DFT results

PtAlIn [No. 129], superlattice with a 1 + 1 repeat; r2SCAN+SOC; atomic volume 19 Å³/atom
NaSmTe2 [No. 166]; SevenNet-l3i5 (machine-learned potential); atomic volume 33 Å³/atom
Nb3V3Ru2 [No. 12], superlattice with a 2 + 2 repeat; PET-OMAD-S (machine-learned potential); atomic volume 15 Å³/atom
Cd2MgSe2Te [No. 44]; hybrid DFT (HSE06); atomic volume 30 Å³/atom
chalcopyrite CuInSe2 [I-42d]; PET-OMat-S (machine-learned potential); atomic volume 25 Å³/atom [measured: volume = 24.24 Å³/atom (diffraction)]
SrCaCo4Ga4 [No. 22], superlattice with a 1 + 1 repeat; hybrid DFT (HSE06); atomic volume 18 Å³/atom
Ta2Mo3W3 [No. 59], superlattice with a 2 + 2 repeat; DFT-PBEsol; atomic volume 16 Å³/atom
CaPtSi [No. 129]; DFT (r2SCAN); atomic volume 20 Å³/atom